First-principles data

- NdTeCl, thin film exposing the (001) face, about 8 Å thick: DFT-PBEsol largest single-site spin moment (m_max) 3.018 μB
- PdNiZnIn(110) surface in F-43m, 8.7 Å film: DFT (LDA) (remark: doubtful: it includes the strain energy of another functional's geometry) surface formation energy 1.60 J/m^2
- Sc3Rh4Cu(10-10) surface in R-3m, 3.8 Å film: DFT-HSE06 work function Φ 3.67 eV
- RaSb2O6 in C2/m: DFT-r2SCAN length of lattice vector a 5.338 angstrom, b-axis length 9.246 angstrom, lattice parameter c 5.991 angstrom, mass density 6.352 g/cm^3, average nearest-neighbor distance 2.087 angstrom, average distance from Sb to its 6 nearest neighbors 1.999 angstrom
- Hf3Mn2Ag in P4/mmm: WC (remark: doubtful: it includes the strain energy of another functional's geometry) formation energy per atom -0.15 eV/atom
- Hf4Nb2TiC7 in Imm2, vanadium-for-Nb substitution (site 1 of 2), 1 in 4: DFT-r2SCAN length of lattice vector a 3.205 angstrom, b-axis length 4.539 angstrom, lattice parameter c 22.44 angstrom, average bond length at the dopant site (6 nearest neighbors) 2.222 angstrom, change in cell volume per atom -1.222 %
- γ′-GaSe, nanosheet, 1 layer: TASK VBM depth below vacuum 6.01 eV; vs experimental value: GaSe (P-6m2): ionisation energy = 5.4 eV (ultraviolet photoemission in ultrahigh vacuum)
- beta-KBH4(001) surface, 13.0 Å film: PBEsol+D3(BJ) EA 0.69 eV
- Ti2Fe in I4/mmm, (001) surface, 9.4 Å film: r2SCAN+rVV10 (remark: doubtful) electronic density of states near the Fermi level (within about 0.2 eV) 0.808 states/eV per atom, spin polarization near the Fermi level 8.45 %, largest single-site spin moment (m_max) 1.460 μB
- Al3GaPSb3 in Pm: DFT-PBEsol formation energy per atom -0.14 eV/atom
- Lu2Cu2In in P4/mbm: DFT-r2SCAN electronic density of states near the Fermi level (within about 0.2 eV) 0.654 states/eV per atom
- Au4Ag7 in P-6m2: DFT-r2SCAN electronic density of states near the Fermi level (within about 0.4 eV) 0.265 states/eV per atom
- ordered SnGe0.5Si1.5N4 in C2/m, Al-for-Si substitution (Al_Si) (6-fold site), 1 in 6: DFT-HSE06 calculated width of the largest electronic gap close to EF 1.935 eV, calculated gap between the highest occupied and lowest unoccupied levels 0.000 eV, M_tot per cell 0.938 μB, largest single-site spin moment (m_max) 0.148 μB
- Sc3Pt2Ga3(10-10) surface in P-62m, 18.3 Å film: DFT-HSE06 (remark: doubtful: it includes the strain energy of another functional's geometry) surface formation energy 1.68 J/m^2
- NbRh2Al in P4/mmm, neutral vacant Al site (Va_Al), 32-atom cell: DFT-PBEsol electronic density of states near the Fermi level (within about 0.4 eV) 0.643 states/eV per atom
- Al in P31m, substitutional Hg atom (Hg_Al) (site 1 of 4), 1 in 54: HSE12s+SOC electronic density of states near the Fermi level (within about 0.4 eV) 0.403 states/eV per atom